DFT results

HfTiN (hafnium titanium nitride) (Cmmm), (0 1 0) surface plane, t_film = 11.2 Å; GGA-PBE (remark: doubtful: it includes the strain energy of another functional's geometry); surface energy: 2.64 J/m2
ordered Hf₀.₅Zr₀.₅SiO₄ (I-4m2), neutral zirconium-on-silicon antisite defect (site 2 of 2), supercell of 36 atoms; GGA-PBE; mean outward shift of the defect site's first shell of neighbours: 0.244 Å; largest shift of a host atom: 0.270 Å
ZrWAl6 (C2/m), neutral H interstitial, under +1% of biaxial strain in the (001) plane ({101} on the underlying tetragonal axes), 24-atom cell; GGA-PBEsol; largest shift of a host atom: 0.073 Å
Co-Ti compound CoTi (Pm-3m); PET-OMat-S (machine-learned potential); bulk modulus: 146 GPa [measured: bulk modulus 154 GPa]
Cr₃Ag₂S₆Te (P-62m); r²SCAN (remark: doubtful: it includes the strain energy of another functional's geometry); formation energy: -0.44 eV/atom
Bi₃SbSe₃Te₃ (P1), titanium replacing bismuth (site 1 of 3), sublattice concentration 1/9; PBE+D3(BJ) (remark: doubtful: the moment doesn't fit the electron count, so bands are partly filled on this k-mesh); net spin moment of the cell: 0.767 μB; largest spin moment on one atom: 0.547 μB
ordered MoSe₁.₅Te₀.₅ (P3m1), neutral missing molybdenum atom (next to 3 Se and 3 Te), 24-atom supercell, referenced to the pure elements; r2SCAN+rVV10 (remark: doubtful: it includes the strain energy of another functional's geometry); formation energy: 3.97 eV
ordered W₀.₈Mo₀.₂ (R-3m), (0001) surface plane, t_film = 4.5 Å; r²SCAN; density of states within about 0.2 eV of the Fermi level: 0.618 states/eV per atom